Compound	Symmetry	System	Functional	Remark	Result	observed
silicon-III	-	substitutional titanium atom (Ti(Si)), 1 in 64	r2SCAN	-	ΔE_sub 0.87 eV	-
hexagonal Mg₉Si₅	P6₃/m	tin incorporated on the silicon sublattice (Sn(Si)) (site 1 of 3), 1 in 10	r²SCAN+SOC	doubtful: the average over energy may be far from the value at the Fermi level itself, and can even change the other way	near-Fermi-level density of states (DOS, window half-width ≈ 0.4 eV) 0.082 states/eV per atom	-
orthorhombic YbCuBi	Cmc2₁	zinc incorporated on the copper sublattice (Zn(Cu)), 1 in 8	PBEsol	doubtful	near-Fermi-level density of states (DOS, window half-width ≈ 0.4 eV) 2.481 states/eV per atom	-
Ti2MoAl3	-	(100) film, about 8 Å thick (on the ordered crystal's own axes), with Si for the outermost Al	PBEsol	-	near-Fermi-level density of states (DOS, window half-width ≈ 0.2 eV) 0.653 states/eV per atom	-
chalcopyrite copper aluminum ditelluride	-	tungsten incorporated on the copper sublattice (W(Cu)), 1 in 8	HSE06	-	total spin moment m_s of the cell 1 Bohr magnetons; maximum atom-resolved spin moment 0.470 Bohr magnetons	-
monoclinic MgAs₃P	Pc	-	r2SCAN	-	CBM effective mass 0.33 mₑ	-
monoclinic BaSr₃SnS₅	Cm	-	HSE06	-	median of the optical transition energies 5.460 eV	-
monoclinic CuSnBiSe₃(010)	P2₁/m	8.1 Å film	PBEsol	-	calculated electronic band gap 0.54 eV	-
tetragonal Rh₄Ni	I4/mmm	-	r2SCAN	-	lattice parameter a 2.678 Å; c 18.27 Å	-
hexagonal Ru₂B₃	P6₃/mmc	palladium incorporated on the ruthenium sublattice (Pd(Ru)), 6.25% Pd	r2SCAN	-	near-Fermi-level density of states (DOS, window half-width ≈ 0.4 eV) 0.215 states/eV per atom	-
hexagonal Sc₃Pd₂Al₃Si(10-10)	P-62m	18.4 Å film	r2SCAN	-	surface energy 1.60 J/m2	-
orthorhombic TiCo₂Al	Imm2	-	HSE06	doubtful: it includes the strain energy of another functional's geometry	formation enthalpy -0.11 eV atom⁻¹	TiCo2Al (Fm-3m): formation enthalpy = -220 kJ/mol (powder, 298 K, high-temperature direct synthesis calorimetry)